With GGA-PBE, we obtain for Pt₃Cd₃In₂ (#25) (remark: doubtful: it includes the strain energy of another functional's geometry) a heat of formation of -0.2 eV atom⁻¹.
With GGA-PBEsol, we obtain for β1-NiZn a basal-plane resistivity scaling figure of merit (ρ0λ) of 13.06 10⁻¹⁶ Ω m² and a ρλ product along [001] of 6.368 10⁻¹⁶ Ω m².
With r2SCAN+D3(BJ), we obtain for TiO₂ (#180) an ε(0) of 8. Measurements on TiO2 (rutile, P42/mnm) find a static permittivity of 173 (single crystal, along the principal crystal axis).
Calculations on Al3PAsSb (Cm) (+4.5% biaxial strain in the (001) plane) with GW (G₀W₀@PBE) yield a calculated minimum direct band gap of 1.689 eV.
With MACE-MPA-0 (machine-learned potential), we obtain for TaNbO4 (Cmmm) (at 5 GPa) a volume of 12 Å³/atom.
Calculations on 3R-WS₂ (#160) with rev-vdW-DF2 yield a volume of 18 Å³/atom. As measured, it has a volume of 17.74 Å³/atom (diffraction).
With MACE-MPA-0 (machine-learned potential), we obtain for AgNa₇O₄ (#166) a single-crystal elastic constant C11 of 42.45 GPa, a single-crystal elastic constant C12 of 30.80 GPa, a single-crystal elastic constant C13 of 25.30 GPa, a single-crystal elastic constant C33 of 48.38 GPa and a single-crystal elastic constant C44 of -0.61 GPa.
With DFT-LDA, we obtain for Pt₄PdNi₃Si₈ (#6) ((001) biaxial strain, ε∥ = -2.4%, ε⊥ = 0) a mean nearest-neighbour distance of 2.309 angstrom, a shortest Ni–neighbor distance in the first coordination shell of 2.241 angstrom and a distance from Ni to its farthest first-shell neighbor of 2.791 angstrom.